{"compound": "Cd4Hg2S3Se3", "space_group": "P3m1", "method": "PET-OMat-S (machine-learned potential)", "stiffness matrix element C44 [GPa]": 13.61, "Poisson's ratio ν_H in the Hill approximation": 0.353, "longitudinal acoustic velocity (polycrystalline average) [km s⁻¹]": 3.421, "v_t (polycrystal) [km s⁻¹]": 1.631, "Debye characteristic temperature from elastic data [K]": 179.3}
{"compound": "orthorhombic In₂AuCuAg₄", "space_group": "Pmm2", "method": "GGA-PBE", "ΔH_f [eV atom⁻¹]": -0.04}
{"compound": "cubic TiCaO₃", "space_group": "Pm-3m", "system": "constrained to the PbTiO₃ lattice", "method": "GGA-PBEsol", "average nearest-neighbor distance ⟨d_NN⟩ [Å]": 2.123, "⟨d_NN⟩ (Ca site, 12-fold coordination) [Å]": 2.773}
{"compound": "tetragonal FePtF₄", "space_group": "I4/mcm", "method": "PBE+U", "highest spin magnetic moment among all atomic sites [μB]": 3.800}
{"compound": "sidorenkite (MnNa₃CPO₇)", "system": "-1% axial strain in the [001] direction", "measured": "MnNa3CPO7 (P21/m): a = 8.986, b = 6.736, c = 5.16 Å (300 K, powder X-ray diffraction, on the paper's own axes); unstrained MnNa3CPO7 (sidorenkite, P21/m): density 2.98 g/cm³ (X-ray cell)", "method": "GGA-PBEsol", "cell length a [Å]": 5.167, "b-axis lattice constant [Å]": 6.735, "length of lattice vector c [Å]": 8.882, "density [g/cm³]": 2.997, "average nearest-neighbor distance ⟨d_NN⟩ [Å]": 1.687, "shortest bond length from P to its first coordination sphere [Å]": 1.546}
{"compound": "monoclinic In₂ScYN₄", "space_group": "P2/m", "system": "+0.5% axial strain in the [100] direction", "method": "MACE-MPA-0 (machine-learned potential)", "E_strained − E_unstrained [meV/atom]": 0.177, "uniaxial stress (tension positive) [GPa]": 0.871}
{"compound": "tetragonal CoFeMn₂", "space_group": "P4/mmm", "system": "+1% axial strain in the [001] direction", "method": "GGA-PBEsol", "mean atomic volume [Å3/atom]": 10.9}
{"compound": "3R-MoSe2", "space_group": "R3m", "system": "+2% biaxial strain in the (0001) plane, other dimensions held", "measured": "unstrained MoSe2 (P63/mmc): static permittivity 20 (in the basal plane)", "method": "PBE+D3(BJ)", "ε(0)": 15.2}
{"compound": "cubic AlAuCu₂", "space_group": "Fm-3m", "method": "r2SCAN meta-GGA", "mean atomic volume [Å3/atom]": 13.7}
{"compound": "cubic perovskite TiBaO₃", "system": "-1.2% axial strain in the [110] direction", "measured": "unstrained TiBaO3 (Pm-3m): band gap 3.41 eV (thermal gap from high-temperature equilibrium conductivity (above 600 C), conductivity minimum vs PO2)", "method": "TPSS", "calculated energy band gap [eV]": 1.83}
{"compound": "Cd5Pb3Te8", "space_group": "Cm", "method": "PET-MAD-S 1.6 (machine-learned potential)", "lowest zone-center optical phonon frequency (negative if imaginary) [cm-1]": 13.88}
{"compound": "Ru2IrNi", "space_group": "Pmm2", "method": "PET-OMat-S (machine-learned potential)", "mean atomic volume [Å3/atom]": 13.3}
{"compound": "trigonal SiC", "space_group": "P3m1", "measured": "SiC (R3m): volume 10.33 Å³/atom (diffraction)", "method": "PET-OMat-S (machine-learned potential)", "mean atomic volume [Å3/atom]": 10.8}
{"compound": "tetragonal SnHfSr₂O₆", "space_group": "P4/mmm", "system": "at 4.5 GPa", "method": "RPBE", "calculated energy band gap [eV]": 2.61}
{"compound": "hexagonal MoSiC₂", "space_group": "P6₃mc", "system": "(0001) plane strained biaxially by +2%", "method": "MACE-MPA-0 (machine-learned potential)", "remark": "without LO-TO splitting", "highest Γ-point phonon frequency [cm-1]": 626}
{"compound": "trigonal ZrSi₇C₈", "space_group": "P3m1", "system": "constrained to the GeSi₇C₈ lattice", "method": "GFN1-xTB (tight binding)", "conduction-band effective mass [m_0]": 4.20}
{"compound": "Hf3ZrO8", "space_group": "P-42m", "system": "+1% biaxial strain in the (001) plane", "method": "DFT-LDA", "conduction-band effective mass [m_0]": 0.81}
{"compound": "trigonal Ni₉Fe₂Mn", "space_group": "P-3m1", "system": "ε_biax = +1.5% in the (0001) plane, all other strains zero", "method": "GGA-PBEsol", "calculated energy band gap [eV]": 0.00}
{"compound": "trigonal Sn₅S₃Se₇", "space_group": "P3m1", "system": "(0001) plane strained biaxially by +1.5%", "method": "r2SCAN+D3(BJ)", "out-of-plane strain ε_⊥ for the (0001) orientation [%]": -1.314}
{"compound": "InAlO3", "space_group": "Cm", "system": "on the lattice of ScAlO3", "method": "GGA-PBE", "average nearest-neighbor distance ⟨d_NN⟩ [Å]": 1.885, "average distance from the In site to its first coordination shell [Å]": 2.094}
{"compound": "ScCu2InO4", "space_group": "P-3m1", "method": "r2SCAN meta-GGA", "remark": "doubtful", "directionally averaged hole effective mass (harmonic mean) [m_0]": 3.718}
{"compound": "Al6Sb5As", "space_group": "Pm", "system": "+3% uniaxial strain along [100]", "method": "DFT-LDA", "directionally averaged hole effective mass (harmonic mean) [m_0]": 0.164}
{"compound": "orthorhombic Sn₃In₅Au₃Sb", "space_group": "Amm2", "method": "GGA-PBEsol", "cell length a [Å]": 4.637, "b-axis lattice constant [Å]": 9.764, "length of lattice vector c [Å]": 13.53, "density [g/cm³]": 8.907, "average nearest-neighbor distance ⟨d_NN⟩ [Å]": 2.852}
{"compound": "orthorhombic NiMnSSe", "space_group": "Pmc2₁", "system": "-0.5% axial strain in the [100] direction", "method": "GGA-PBEsol", "magnetic moment per atom [μ_B/atom]": 0.75}
{"compound": "monoclinic CrAgO₂", "space_group": "P2/m", "method": "PBEsol+U", "remark": "doubtful", "directionally averaged hole effective mass (harmonic mean) [m_0]": 1.425}
{"compound": "cubic Ti₂CaBaO₆", "space_group": "Fm-3m", "system": "(111) plane strained biaxially by +1.5%", "method": "optB88-vdW", "remark": "doubtful: the result may have an error that comes from the set-up or the analysis", "directionally averaged hole effective mass (harmonic mean) [m_0]": 1.228}
{"compound": "BaSrRu2O6", "space_group": "Imm2", "system": "+1% biaxial strain in the (001) plane", "method": "DFT-LDA", "remark": "doubtful", "average DOS within approximately ±0.2 eV of the Fermi level [states/eV per atom]": 0.721}
{"compound": "monoclinic VNiLu₂O₆", "space_group": "P2₁/c", "method": "PBE+U", "highest spin magnetic moment among all atomic sites [μB]": 1.770}
{"compound": "orthorhombic NiFe₅", "space_group": "Cmmm", "method": "GGA-PBEsol", "calculated energy band gap [eV]": 0.00}
{"compound": "tetragonal Au₂Mn", "space_group": "I4/mmm", "system": "(001) plane strained biaxially by +0.8%", "method": "vdW-DF-cx", "mean atomic volume [Å3/atom]": 16.3}
{"compound": "tetragonal RuO₂", "space_group": "P4₂/mnm", "system": "+1% axial strain in the [001] direction", "method": "optB88-vdW", "average DOS within approximately ±0.2 eV of the Fermi level [states/eV per atom]": 0.540, "E_strained − E_unstrained [meV/atom]": 1.095, "uniaxial stress (tension positive) [GPa]": 3.815}
{"compound": "tetragonal Sr₂H₂ClBr", "space_group": "P4mm", "method": "GGA-PBEsol", "bulk modulus B [GPa]": 41}